First-principles data

formula, space group, theory, result, lab value
Y6GeSe2S3, C2/m, r2SCAN, unscreened plasma energy of free electrons 4.24 eV; least unscreened plasma energy over polarisations 4.18 eV; lowest plasmon 1.88 eV; width of clear window above plasmon 0.00 eV; sunlight absorbed by an opaque piece 47 %; daylight through a 10 nm film 64 %, -
Y8Ge3PS4, R-3m, r2SCAN, "electrons per atom (filled shells, Y 4d) 2.0; electrons per atom (filled shells, Ge 4s) 1.3; band centre from the Fermi level (filled shells, Ge 4s) -8.16 eV; electrons per atom (filled shells, Ge 4p) 3.2; band centre from the Fermi level (filled shells, Ge 4p) -1.66 eV; electrons per atom (filled shells, P 3p) 4.0", -
CoAl2O4, Fd-3m, GW (G₀W₀@r²SCAN), calculated least direct gap 5.19 eV; calculated band gap with spin-orbit coupling 5.02 eV; quasiparticle weight at valence top 0.72; quasiparticle weight at conduction bottom 0.84, "CoAl2O4 (Fd-3m): band gap = 3.9 eV (powder, nanostructure, diffuse reflectance)"
BCo4Pr, P6/mmm, r2SCAN, bulk modulus 153 GPa, -